r2SCAN gives V2GeC (space group P63/mmc) an orientation-averaged shear modulus G of 107 GPa, a Young's modulus of a randomly oriented polycrystal of 271 GPa, a polycrystalline Poisson's ratio ν of 0.263, an elastic stiffness constant C11 of 294 GPa, an elastic stiffness constant C12 of 126 GPa and an elastic stiffness constant C13 of 144 GPa. BEEF-vdW predicts that magnesite (magnesium carbonate) has an orientation-averaged shear modulus G of 62.4 GPa, a Young's modulus of a randomly oriented polycrystal of 155 GPa, a polycrystalline Poisson's ratio ν of 0.242, an elastic stiffness constant C11 of 234 GPa, an elastic stiffness constant C12 of 66.5 GPa and an elastic stiffness constant C13 of 48.0 GPa. In experiments on it, the shear modulus is 68 GPa (Voigt-Reuss-Hill average of ultrasonic constants), the Young's modulus is 169.7 GPa (magnesite), the Poisson's ratio is 0.251 (calcite type, 298 K, Hill average of single-crystal stiffnesses, ultrasonic pulse), the C11 is 259 GPa (magnesite, 298 K), the C12 is 75.6 GPa (magnesite) and the C13 is 59.6 GPa (Brillouin spectroscopy).